First-principles data

Zn3Co in I4/mmm was studied in MACE-MPA-0 (machine-learned potential), where its cell volume per atom equals 13 A^3/atom.
Within PET-OMat-S (machine-learned potential), Ir2GaGe in Pmc21 (1 + 1 superlattice) is found to have a cell volume per atom of 15 A^3/atom.
YLuTa2N4 in P-3m1 (1 + 1 superlattice) was studied in MACE-MPA-0 (machine-learned potential), where its cell volume per atom equals 12 A^3/atom.
Hf4MnFeIr2 in P4/mmm (1 + 1 superlattice) was studied in DFT (PBEsol), where its cell volume per atom equals 16 A^3/atom.
Within DFT (PBEsol), Zr4Mn in I4/m is found to have a cell volume per atom of 20 A^3/atom.
AgCuAlGaSe2Te2 in P2 (2 + 2 superlattice) was studied in DFT (PBEsol), where its cell volume per atom equals 25 A^3/atom.
Within DFT (PBEsol), LaPdAlGa in Amm2 (1 + 1 superlattice) is found to have a cell volume per atom of 21 A^3/atom.
cadmium(II) telluride in P6_3/mmc was studied in DFT-LDA, where its cell volume per atom equals 26 A^3/atom. Experimentally, CdTe (F-43m) has a volume of 34.01 Å³/atom (diffraction).
Within SG4, LaZrP2 in R-3m is found to have a cell volume per atom of 21 A^3/atom.
Li2Lu2Pd2SiGe in R3m (2 + 2 superlattice) was studied in r2SCAN meta-GGA, where its cell volume per atom equals 16 A^3/atom.
cubic boron monoarsenide was studied in GFN1-xTB (tight binding), where its cell volume per atom equals 13 A^3/atom. In experiments on it, the volume is 13.63 Å³/atom (diffraction).
wurtzite zinc(II) sulfide was studied in WC, where its cell volume per atom equals 20 A^3/atom. Experiment gives it a volume of 19.81 Å³/atom (diffraction).
Cu2SnBi in P-6m2 was studied in r2SCAN meta-GGA, where its cell volume per atom equals 20 A^3/atom.
TaRh2Ni in Amm2 was studied in PET-OMat-S (machine-learned potential), where its cell volume per atom equals 14 A^3/atom.
Within r2SCAN meta-GGA, ordered Zn0.5Cd0.5CN2 in P-3m1 (3 + 3 superlattice) is found to have a cell volume per atom of 12 A^3/atom.
Within SCAN+rVV10, NiHgGa in P42/mmc is found to have a cell volume per atom of 17 A^3/atom.
Within PET-OMat-S (machine-learned potential), CeZrS4 in P4/mmm (1 + 1 superlattice) is found to have a cell volume per atom of 22 A^3/atom.
Rb2ZrI6 in Fm-3m was studied in DFT (PBEsol), where its cell volume per atom equals 42 A^3/atom.
Within SevenNet-l3i5 (machine-learned potential), NbCuNi in Pma2 (2 + 2 superlattice) is found to have a cell volume per atom of 14 A^3/atom.
Within DFT (PBEsol), LaPdGa2Ge in Imm2 is found to have a cell volume per atom of 19 A^3/atom.
Within DFT (PBEsol), ordered Ba0.5Ca0.5Ag2 in Pmmm (1 + 1 superlattice) is found to have a cell volume per atom of 25 A^3/atom.
Within SevenNet-l3i5 (machine-learned potential), ordered Hf1.5Zr1.5N in R32 (1 + 1 superlattice) is found to have a cell volume per atom of 18 A^3/atom.
Within HISS, Ti2Rh in C2/m is found to have a cell volume per atom of 15 A^3/atom.
Within r2SCAN meta-GGA, MgCdSc4O2 in R-3m (2 + 2 superlattice) is found to have a cell volume per atom of 17 A^3/atom.